First-principles data

formula & space group & functional & result & experiment \\
\hline
K$_{2}$SnGeF$_{6}$ & R3, no. 146 & rev-vdW-DF2 & crystallographic density D$_{x}$ 2.85 g/cm3; formation energy with respect to competing phases 59 meV/atom & - \\
orthorhombic LuFeO3 & Pnma & r2SCAN+U & calculated electronic band gap 2.74 eV & band gap 2.06 eV (orthorhombic perovskite, powder, UV-vis absorbance) \\
Gd$_{5}$Si$_{2}$Sb$_{2}$ & Cmce, no. 64 & PBE & largest site-resolved magnetic moment 7.20 μ_B; spontaneous magnetization 1.77 T; magnitude of the spin polarisation P at the Fermi energy 13 %; min(E$_{non}$-FM) − E$_{FM}$ 11 meV per magnetic atom & - \\
C$_{5}$H$_{8}$O$_{4}$Se$_{2}$ & P1, no. 1 & r2SCAN+D4 & enthalpy of formation -0.38 eV atom⁻¹ & - \\